Simulation summary

AM05 run on TiAl3 [P63/mmc] finished: volume per atom = 15.5 Å³/atom
PET-MAD-S 1.6 (machine-learned potential) run on GaSbAs2 [R-3m] finished: heat of formation = 0.02 eV atom⁻¹
HSE06 run on CoGe [Pnma], -3% biaxial strain in the (010) plane, other dimensions held finished: calculated bandgap = 0.00 eV [observed: unstrained CoGe (P213): band gap 0 eV (metallic, no gap)]
BLYP run on CaCrMnP2 [I-4m2] finished: calculated bandgap = 0.00 eV
HSE06 run on WRu2Zn [Fm-3m], external pressure of 5 GPa finished: lowest ω_opt(Γ) (< 0 if imaginary) = 147.0 cm⁻¹
AM05 run on CoNiCuGa2 [P3m1] finished: volume per atom = 12.9 Å³/atom
HSE06 run on CaYSn2 [P4/mmm] finished: calculated bandgap = 0.00 eV
PBEsol run on Mn2NiPt9 [P-3m1], +1.6% biaxial strain in the (0001) plane finished: lattice parameter along the a axis = 5.540 Å, cell parameter along the c axis = 6.602 Å, D_calc = 18.21 g/cc, mean NN distance = 2.709 Å, shortest Ni–neighbor distance in the first coordination shell = 2.710 Å, maximum distance from Ni to its first-shell neighbors = 2.770 Å
r2SCAN run on LaTiBiO6 [P312] finished: lowest ω_opt(Γ) (< 0 if imaginary) = 77.27 cm⁻¹
PET-MAD-S 1.6 (machine-learned potential) run on Ca4Po3Te [Pm-3m] finished: heat of formation = -1.70 eV atom⁻¹
PBEsol run on ZrMnAu4 [C2/m] finished: lowest ω_opt(Γ) (< 0 if imaginary) = 67.31 cm⁻¹
r2SCAN run on HfTe [I41md] finished: D_calc = 10.81 g/cc, mean NN distance = 2.891 Å, lattice parameter along the a axis = 3.789 Å, cell parameter along the c axis = 13.10 Å, average distance from the Te site to its 6 nearest neighbors = 2.892 Å